Simulation summary

When LaCdIn$_{2}$Al$_{4}$ (space group P4/mmm, no. 123) is calculated with PET-OMAD-S (machine-learned potential), the volume is 23 A^3/atom.

In experiments on Cu3Sn (Cmcm), the volume is 14.29 Å³/atom (293 K, diffraction). When Cu$_{3}$Sn (space group I4/mmm, no. 139) is calculated with DFT (r2SCAN), the volume is 14 A^3/atom.